First-principles data

With PET-OMat-S (machine-learned potential), we obtain for Al2PCl in R-3m, No. 166 an elastic constant C11 of 76.18 GPa, an elastic constant C12 of 34.04 GPa, an elastic constant C13 of 35.72 GPa, an elastic constant C33 of 78.41 GPa and an elastic constant C44 of -1.46 GPa.
Calculations on lanthanum orthoferrite in Pm-3m, No. 221 with DFT (PBEsol) yield a magnetic moment of 0.54 μB/atom. When LaFeO3 (orthorhombic perovskite, Pnma) is measured, the saturation moment per atom is 0.0088 μB (single crystal, in a saturating field, weak ferromagnetic moment of canted antiferromagnet, bulk).
Calculations on GeSiO4 in I-4 (-2% biaxial strain in the (001) plane) with WC yield a volume of 14.3 Å³/atom.
Calculations on InGaSe2 in P4/mmm with MACE-MPA-0 (machine-learned potential) yield a lowest optical phonon at the zone centre (negative if imaginary) of 44.59 cm⁻¹.
Calculations on magnesium germanium nitride in P3m1, No. 156 ([0001] axis strained by +3%, remaining dimensions unchanged) with MACE-MPA-0 (machine-learned potential) yield a lowest optical phonon at the zone centre (negative if imaginary) of 149.5 cm⁻¹.
With DFT (PBEsol), we obtain for a two-dimensional crystal of BiAsSe2Te an electron affinity of 4.88 eV.
With DFT (PBEsol), we obtain for Nb2VN3 in Immm (at 3 GPa) a density of states within about 0.2 eV of the Fermi level of 0.594 states/eV per atom, a spin polarisation near the Fermi level of 16.64 % and a largest spin moment on one atom of 0.839 μB.
With DFT (PBE), we obtain for La2Ni9Al in Cmmm a formation energy of -0.38 eV/atom. Experimentally, LaNi4.5Al0.5 (alloy, P6/mmm) has a formation enthalpy of -191.8 kJ/mol (298.15 K, solution calorimetry in HCl).
Calculations on BiSb3Te6 in R3m, No. 160 with PBE+D3(BJ) yield a lattice constant a of 4.304 Å, a lattice constant c of 59.72 Å, a density of 6.967 g/cm³, a mean distance to the nearest neighbour of 3.049 Å, a shortest distance from Bi to its first shell of neighbours of 3.060 Å and a longest distance from Bi to its first shell of neighbours of 3.230 Å.
Calculations on 3R-tantalum(IV) sulfide (starting from R3m structure 1) with r2SCAN+rVV10 (remark: doubtful: it includes the strain energy of another functional's geometry) yield an energy relative to the trigonal prismatic (2H) structure of -0.54 meV/atom.
With DFT (PBE), we obtain for HfNb2C3 in C2/m a volume of 11.6 Å³/atom.
With DFT (PBEsol), we obtain for Sn6PAs3 in R-3m, No. 166 (external pressure of 2 GPa) a change in volume of -3.787 %.